{"formula": "Ni3Ca", "sg": "R-3m", "case": "(10-10) face", "xc": "DFT-r2SCAN", "surface energy γ [J/m²]": 1.52}
{"formula": "Co2La2O3S2", "sg": "I4/mmm", "xc": "DFT-r2SCAN", "G-modulus [GPa]": 47, "modulus of elasticity in tension [GPa]": 123}
{"formula": "MoCr2Ba3O9", "sg": "P63/mmc", "xc": "r²SCAN+U", "net magnetic moment μ [μ_B/atom]": 0.00}
{"formula": "Mg2Rh3Si", "sg": "R-3m", "xc": "DFT-r2SCAN", "net magnetic moment μ [μ_B/atom]": 0.00}
{"formula": "C14 Zn2Ti", "sg": "P63/mmc", "case": "(0001) face", "xc": "DFT-r2SCAN", "surface energy γ [J/m²]": 1.76}
{"formula": "ordered Mg0.5Hg0.5Se", "sg": "I-42d", "xc": "DFT-HSE06", "computed minimum direct band gap [eV]": 1.69, "computed SOC-corrected band gap [eV]": 1.58}
{"formula": "Rh2MgGe", "sg": "Fm-3m", "xc": "derived from r²SCAN and from the RPA on formation and cohesion (on r²SCAN's orbitals)", "ΔE_f(RPA) − ΔE_f(DFT) [eV/atom]": 0.019}
{"formula": "L21 AlFeCo2", "xc": "PBEsol+DMFT at 600 K with a fixed double counting, paramagnetic", "band gap of the paramagnetic state from DMFT [eV]": 0.0, "largest instantaneous local magnetic moment along one axis from DMFT [μB]": 2.78, "maximum persistent local magnetic moment along one axis in the paramagnetic state (DMFT) [μB]": 2.60}
{"formula": "lead metaantimonate", "sg": "P-31m", "xc": "DFT-r2SCAN", "net magnetic moment μ [μ_B/atom]": 0.00}
{"formula": "La3YO6", "sg": "R-3", "xc": "diffusion Monte Carlo on cohesion (with LDA's fixed nodes)", "DMC atomization energy per atom [eV/atom]": 7.23}
{"formula": "full-Heusler GaFeCo2", "observed": "formation enthalpy = -103 kJ/mol (give or take 0.027, at 298 K, by direct synthesis calorimetry)", "xc": "DFT-r2SCAN", "ΔH_f [eV/atom]": -0.25}
{"formula": "ZnNaP", "sg": "P4/nmm", "xc": "LAK", "ΔH_f [eV/atom]": -0.55}
{"formula": "C6H14N4", "sg": "C2/c", "xc": "r²SCAN+rVV10", "theoretical density [g/cm³]": 1.21, "signed distance to the hull of all other phases (positive above) [meV per atom]": 200, "energy of cohesion [eV/atom]": 4.16}
{"formula": "LiRb2Sb", "sg": "Cmcm", "xc": "r²SCAN+rVV10", "incompressibility [GPa]": 15}
{"formula": "Zr3Sr4O10", "sg": "I4/mmm", "xc": "DFT-r2SCAN", "incompressibility [GPa]": 147}
{"formula": "Nb2B3", "sg": "Cmcm", "case": "(151) face", "xc": "DFT-r2SCAN", "surface energy γ [J/m²]": 2.74}
{"formula": "Fe6Ge2Si", "sg": "P-62m", "xc": "DFT-r2SCAN", "ΔH_f [eV/atom]": -0.08}
{"formula": "Fe2K3Se4", "sg": "Pnma", "xc": "r²SCAN+rVV10", "theoretical density [g/cm³]": 3.67, "signed distance to the hull of all other phases (positive above) [meV per atom]": -32, "energy of cohesion [eV/atom]": 3.62}
{"formula": "Fe5Co6Al", "sg": "Immm", "xc": "r²SCAN+DMFT at 600 K with a fixed double counting, paramagnetic", "band gap of the paramagnetic state from DMFT [eV]": 0.0, "largest instantaneous local magnetic moment along one axis from DMFT [μB]": 2.70, "maximum persistent local magnetic moment along one axis in the paramagnetic state (DMFT) [μB]": 2.45}
{"formula": "VCuP2S6", "sg": "P1", "xc": "r²SCAN+rVV10", "ΔH_f [eV/atom]": -0.53}
{"formula": "Sr3Nb5O15", "sg": "P4/mbm", "xc": "DFT-r2SCAN", "net magnetic moment μ [μ_B/atom]": 0.00}
{"formula": "CuBaK", "sg": "P-3m1", "xc": "DFT-r2SCAN", "G-modulus [GPa]": 3.3, "modulus of elasticity in tension [GPa]": 9}
{"formula": "MnAs2O6", "sg": "P-31m", "xc": "r²SCAN+U", "net magnetic moment μ [μ_B/atom]": 0.00}
{"formula": "CaBaNI", "sg": "R-3m", "xc": "r²SCAN+rVV10", "net magnetic moment μ [μ_B/atom]": 0.00}